compound; symmetry; system; functional; result; experiment
AlN; P6_3/mmc, #194; -; HSE; calculated lowest direct bandgap 3.904 eV; AlN (F-43m): smallest direct gap = 5.93 eV (film, spectroscopic ellipsometry)
CuAl; Pmmn, #59; +3.6% (010) biaxial strain; r²SCAN; calculated band gap Eg 0.0 eV; unstrained CuAl (C2/m): band gap = 0 eV (metallic, no gap)
Ni3PdSi4; Pm, #6; +0.75% (001) biaxial strain; GGA-PBEsol; "maximum first-shell Pd–neighbour separation r_max 2.751 Å; strain perpendicular to the (001) plane -0.709 %"; -
thiospinel CoNi2S4; Fd-3m; +2% biaxial strain in the (100) plane; PET-MAD-S 1.6 (machine-learned potential); volume per atom 15 Å^3/atom; -